Simulation summary

According to PBE, beta-Ga2Se3 (Cc) (-1% biaxial strain in the (100) plane) has an average volume per atom of 25.8 Å^3/atom. Experimentally, unstrained Ga2Se3 (Cc) has a volume of 24.56 Å³/atom (diffraction).
At the PBEsol level, Hf2ZrTiS8 (Pmm2) (at 4.5 GPa) shows an average volume per atom of 18.5 Å^3/atom.
According to PBE, Ag3Sb (Pmmn) (-1% (010) biaxial strain) has an average volume per atom of 19.8 Å^3/atom. Experiment gives unstrained Ag3Sb (Pmmn) a volume of 19.03 Å³/atom (diffraction).
According to MACE-MPA-0 (machine-learned potential), cubic ZnSe (uniaxial strain ∥ [111]: +1%) has an average volume per atom of 23.9 Å^3/atom. In experiments on unstrained ZnSe (F-43m), the volume is 22.55 Å³/atom (diffraction).
According to BLYP+D3, CdZnSeTe (Pmm2) (-2.4% (100) biaxial strain) has an average volume per atom of 28.4 Å^3/atom.
According to PBEsol, Zr3Mo3GaSn (R3) (12 GPa) has an average volume per atom of 16.8 Å^3/atom.
At the PET-OMat-S (machine-learned potential) level, Mg3Hg3Zn2Se8 (Cmm2) shows an average volume per atom of 27.4 Å^3/atom.
According to PBEsol, fcc Co (spin-polarized, FM) has an average volume per atom of 10.4 Å^3/atom. When Co (Fm-3m) is measured, the volume is 11.17 Å³/atom (diffraction).
According to revPBE, Ga7AlP8 (P3m1) (-1% (0001) biaxial strain) has an average volume per atom of 21.3 Å^3/atom.
According to r2SCAN, Cu2CdSnO4 (C2/m) (+1.5% (001) biaxial strain) has an average volume per atom of 14.2 Å^3/atom.
At the PBE+D3(BJ) level, CsCl-type LiHg (Pm-3m) shows an average volume per atom of 17.1 Å^3/atom. In experiments on it, the volume is 17.76 Å³/atom (diffraction).
At the SevenNet-0 (machine-learned potential) level, CrRh3 (Pm-3m) shows an average volume per atom of 13.8 Å^3/atom.
At the PBE level, Ga4Al2P3Sb3 (Pmm2) shows an average volume per atom of 25.1 Å^3/atom.
According to PBEsol, Ti3SeS2 (Cm) (uniaxial strain ∥ [100]: +0.8%) has an average volume per atom of 15.1 Å^3/atom.
At the PBEsol level, SnGe9 (Imm2) (+2.25% uniaxial strain along [100]) shows an average volume per atom of 24.3 Å^3/atom.
According to PBEsol, TiTa3NbC5 (R3m) (uniaxial strain ∥ [0001]: -3%) has an average volume per atom of 10.6 Å^3/atom.
At the GFN1-xTB (tight binding) level, Ti2CN (Pmmn) (uniaxial strain ∥ [100]: -0.8%) shows an average volume per atom of 9.5 Å^3/atom.
At the rev-vdW-DF2 level, WMoS2Se2 (Pm) (+3% (001) biaxial strain) shows an average volume per atom of 20.2 Å^3/atom.
At the r2SCAN+D3(BJ) level, Sb8Se3Te (P3m1) shows an average volume per atom of 28.8 Å^3/atom.
At the PBEsol level, double perovskite Ba2ZnWO6 shows an average volume per atom of 13.2 Å^3/atom. When Ba2ZnWO6 (Fm-3m) is measured, the volume is 13.37 Å³/atom (diffraction).
At the MACE-MPA-0 (machine-learned potential) level, Ta2NbCrV2C4 (Pm) shows an average volume per atom of 11.4 Å^3/atom.
According to MEAM (force field), L12 FePd3 (Pm-3m) (+1.6% (110) biaxial strain) has an average volume per atom of 14.5 Å^3/atom.
At the PBEsol level, Hf8C5 (R-3m) shows an average volume per atom of 15.0 Å^3/atom.
According to rigid-ion Morse (force field), B4 ZnO (-0.75% (0001) biaxial strain) has an average volume per atom of 11.6 Å^3/atom. Experiment gives unstrained ZnO (P63mc) a volume of 11.80 Å³/atom (diffraction).